## ordered Sn₀.₅Ge₁.₅O₃ (space group R3)
rev-vdW-DF2 results
cell volume per atom: 14.7 Å3/atom

## C₉H₅N (space group P-1), at a pressure of 3 GPa
HSE06+D3(BJ) results
remark: doubtful: the cell isn't fully relaxed
cell volume per atom: 9.2 Å3/atom
experiment: C9H5N (P-1) at ambient pressure: volume 11.28 Å³/atom (120 K, diffraction)

## InB₃N₂P₂ (space group Pmm2)
TM results
remark: doubtful: it includes the strain energy of another functional's geometry
heat of formation: 0.11 eV atom⁻¹

## double perovskite CoFeLa₂O₆ (space group R-3)
BLYP results
magnetic moment per atom: 0.50 μ_B/atom

## δ-WN (space group P-6m2), +3% uniaxial strain along [0001]
LDA results
computed E_g: 0.00 eV

## HgAg₂GeSe₂Te₂ (space group P1), P1-ordered, unlike-pair fraction 50%
PBEsol results
energy per atom referenced to the C2 atomic arrangement: 56.43 meV per atom

## Ni₂Fe₃ (space group P4/mmm)
PBEsol+DMFT results
largest lasting magnetic moment of any d shell in the paramagnetic regime: 2.023 Bohr magnetons
max. instantaneous d moment: 2.477 Bohr magnetons

## bismite (Bi₂O₃), +1.5% (001) biaxial strain
r²SCAN results
cell volume per atom: 17.0 Å3/atom
experiment: unstrained Bi2O3 (P21/c): volume 16.47 Å³/atom (diffraction)

## LiAgBa2Te2F2 (space group P-4m2)
PET-MAD-S 1.6 (machine-learned potential) results
remark: without LO-TO splitting
ω_max(Γ): 311 1/cm

## SnTe₂ (space group Pa-3), Pbca prior to optimization
LDA results
relative energy (pyrite phase = 0): 0.000 meV per atom

## Ga₂Co₄MnV (space group R-3m), +1.5% (0001) biaxial strain
PBEsol results
magnetic moment per atom: 0.75 μ_B/atom

## Ga₂SiO₅ (space group Pnma), at a pressure of 6 GPa
PBEsol results
directionally averaged hole effective mass (harmonic mean): 3.131 m_0

## NbScO₄ (space group C2/c)
G0W0+BSE results
binding energy E_b of the lowest-energy direct exciton: 0.801 eV
RI at 589 nm (incl. excitons): 2.293

## BaIrSiO6 (space group P312), +2.25% shear strain between [0001] and [11-20]
rev-vdW-DF2 results
magnetic moment per atom: 0.17 μ_B/atom

## Bi₃CoMn (space group Cmmm), strained +5.4% in shear between [001] and [010]
PBEsol+DMFT results
largest lasting magnetic moment of any d shell in the paramagnetic regime: 3.742 Bohr magnetons
max. instantaneous d moment: 3.848 Bohr magnetons

## CsPdC2N2Br (space group I4/mmm)
PET-OMAD-S (machine-learned potential) results
remark: doubtful: it relaxed to a cell whose proportions differ from the given one's by over 8%
cell volume per atom: 24.5 Å3/atom

## VSnHfS₆ (space group P312)
vdW-DF-C09 results
cell volume per atom: 20.3 Å3/atom

## Rb2MgCdF6 (space group Fm-3m), -1% biaxial strain in the (001) plane
r²SCAN results
cell volume per atom: 14.9 Å3/atom

## Bi₂CuS₄ (space group C2/m)
r²SCAN results
average of the 2 shortest interatomic distances from the Cu site: 2.262 angstrom

## GaCoOsZr (space group F-43m)
HSE06 results
remark: doubtful: it includes the strain energy of another functional's geometry
heat of formation: -0.41 eV atom⁻¹

## HfBr₂Cl (space group Amm2)
HSE06+D3 results
computed minimum direct band gap: 1.074 eV

## NiCoCaGe₂ (space group P4₂/mmc)
PBEsol results
reflectance at 589 nm: 45.53 %
refractive index at 589 nm: 2.589
optical constant k at λ = 589 nm: 2.476
refractive index at 193 nm: 1.707
optical constant k at λ = 193 nm: 1.894
wavenumber of the lowest-lying optical phonon at the Brillouin zone centre (negative if imaginary): 82.76 1/cm

## Zr₂Sn₂S₇Se (space group P3m1)
PET-OMat-S+D3(BJ) (machine-learned potential) results
K_0: 40 GPa

## BiMn₂Na₃O₆ (space group C2)
PBEsol results
cell volume per atom: 12.2 Å3/atom